Zn$_3$P$_2$S$_8$ [P$\bar{4}$n2, tetragonal]
functional: PBE
cell volume per atom: 22 Å3/atom
expt.: volume 21.31 Å³/atom (diffraction)

copper(I) nitride [Pm$\bar{3}$m, cubic]
functional: r2SCAN
lattice parameter along the a axis: 3.788 angstrom
expt.: a = 3.81 Å (D0_9)